Calculated properties

rhombohedral BaTiO₃, -1.5% uniaxial strain along [0001]
functional: DFT (PBE)
lowest optical phonon at the zone centre (negative if imaginary): 157.5 cm⁻¹
mean electronic relative permittivity: 5.651
long-wavelength refractive index (mean over directions): 2.377
birefringence (extraordinary less ordinary index): -0.140
expt.: unstrained BaTiO3 (P4mm): refractive index = 2.4 (average index); unstrained BaTiO3 (tetragonal perovskite, P4mm): electronic permittivity = 5.3 (single crystal, ellipsometry); unstrained BaTiO3 (tetragonal, P4mm): size of the birefringence = 0.055 (single crystal, 298 K, negative, n_c - n_a = -0.055)

LaYCu2O4 (C2/m)
functional: SevenNet-0 (machine-learned potential)
lowest optical phonon at the zone centre (negative if imaginary): 76.46 cm⁻¹

intermetallic Ru₃Ag (Immm)
functional: PET-MAD-S 1.6 (machine-learned potential)
lowest optical phonon at the zone centre (negative if imaginary): -96.20 cm⁻¹

wurtzite GaN (P63mc), +2% uniaxial strain along [0001]
functional: DFT (PBEsol)
lowest optical phonon at the zone centre (negative if imaginary): 137.0 cm⁻¹
mean electronic relative permittivity: 5.946
long-wavelength refractive index (mean over directions): 2.438
expt.: unstrained GaN (P63mc): refractive index = 2.33; unstrained GaN (hexagonal, P63mc): electronic permittivity = 5.35 (298 K)

ordered Sc₀.₆Al₀.₄N (Immm)
functional: DFT (PBEsol)
lowest optical phonon at the zone centre (negative if imaginary): 132.7 cm⁻¹

indium lithium oxide (InLiO) (P4/mmm), +1.6% biaxial strain in the (110) plane
functional: PET-MAD-S 1.6 (machine-learned potential)
lowest optical phonon at the zone centre (negative if imaginary): 139.0 cm⁻¹

ordered TiSi₀.₅Ge₀.₅ (C2/m)
functional: RPBE
lowest optical phonon at the zone centre (negative if imaginary): 82.16 cm⁻¹

rutile TiO₂ (P4₂/mnm)
functional: GFN1-xTB (tight binding)
lowest optical phonon at the zone centre (negative if imaginary): -176.1 cm⁻¹

LaNdB4C4 (P4/m)
functional: MACE-MPA-0 (machine-learned potential)
lowest optical phonon at the zone centre (negative if imaginary): 101.0 cm⁻¹

copper cadmium oxide (Cu₂CdO₄) (Fd3̄m)
functional: SevenNet-0 (machine-learned potential)
lowest optical phonon at the zone centre (negative if imaginary): -104.9 cm⁻¹

yttrium scandium nitride (YSc₂N₃) (P3̄m1)
functional: DFT (PBEsol)
lowest optical phonon at the zone centre (negative if imaginary): 154.3 cm⁻¹

Sc₂Co₂N₃Cl₃ (P6̄m2)
functional: SevenNet-l3i5 (machine-learned potential)
remark: not the ground state
lowest optical phonon at the zone centre (negative if imaginary): -152.6 cm⁻¹